Calculations on monoclinic HgZn2Te3 in No. 9 with r2SCAN yield a r2SCAN high-frequency relative permittivity of 9.40.
With r2SCAN, we obtain for the (130) surface of CsLaZnTe3 in Cmcm a surface energy σ of 0.23 J m⁻².
Experiment gives Zn3O(SO4)2 (phase not stated) a formation enthalpy of -2320.4 kJ/mol, or -1.7178 eV/atom (298 K). With r2SCAN, we obtain for monoclinic Zn3O(SO4)2 (zinc oxysulphate) in No. 11 a heat of formation of -1.57 eV atom⁻¹.
With r2SCAN, we obtain for triclinic SrBi6V4O20 in No. 2 a volume of 14.9 Å³/atom.
With r²SCAN+rVV10, we obtain for PbYCuS3 in Pnma a magnetic moment of 0.00 μB/atom.
With HSE06, we obtain for tetragonal CuIn3P2Se2 in No. 115 a theoretical band gap of 0.90 eV.
Calculations on Cu2BeGeTe4 in I-4 with r2SCAN yield a frequency increase Δω of the highest Raman mode on a linear contraction of 1% of 22.9 cm^-1.
Experimentally, MgSnO3 (phase not stated) has an optical gap of 3.38 eV (film, direct allowed, spray-deposited from 1:1 Mg:Sn solution, annealed at 500 C, Tauc plot). With r²SCANh, we obtain for ilmenite-type magnesium metastannate a theoretical minimum direct band gap of 4.69 eV, a theoretical fundamental gap including spin–orbit effects of 4.49 eV, a density ρ of 5.67 g/cm3 and an E_compound − E_competing phases of 11 meV atom⁻¹.
Calculations on stannite-type CuZn2InSe4 (temperature: 300, grain: 20, mass of: In, mass: 65.4) with Boltzmann equation in r²SCAN, with In's mass set to 65.4 yield a relative coherence contribution to the lattice thermal conductivity at room temperature (BTE, r2SCAN, one element's mass changed) of 2.01 %, a Γ_4ph/Γ_total of heat-carrying phonons at room temperature (r2SCAN, BTE, mass of one element changed) of 14.6 %, a Λ50 at room temperature (phonon BTE, r2SCAN, mass of one element changed) of 132.4 nm, a lattice thermal conductivity along the a axis at room temperature from the Boltzmann transport equation in r2SCAN with the atomic mass of one element changed of 8.34 W/mK, a b-direction κph at room temperature from the Peierls–Boltzmann equation at the r²SCAN level, with one element assigned a different atomic mass of 8.34 W/mK and a r²SCAN Boltzmann transport lattice thermal conductivity κ_lat along c at room temperature with an artificial mass for one element of 8.46 W/mK.
Calculations on tetragonal Tc8Co in No. 139 with r2SCAN yield a volume of 14.1 Å³/atom.
With r²SCAN+rVV10, we obtain for the (230) surface of Mg3CdSe4 in Pmn21 a surface energy σ of 0.56 J m⁻².
Calculations on MgAlSi in Pnma with r2SCAN yield a heat of formation of -0.03 eV atom⁻¹.
Calculations on orthorhombic La2S3 (dilanthanum trisulfide) in No. 62 with phonons at Γ and the response to a field (r²SCAN+rVV10) yield a zero-frequency dielectric constant ε(0) given to AMSET of 18.5 and an effective polar-optical-phonon (POP) energy of 36 meV.
Calculations on tetragonal CuZnAuSiTe4 in No. 82 with HSE06 yield a theoretical band gap of 0.76 eV.
Calculations on Sr2AlO4 in I4/mmm with r2SCAN yield a magnetic moment of 0.14 μB/atom.
Experimentally, Ca3(PO4)2 (R-3m) has a volume of 11.42 Å³/atom (diffraction). With r2SCAN, we obtain for rhombohedral Ca3(PO4)2 (tricalcium orthophosphate) in No. 148 a volume of 11.4 Å³/atom.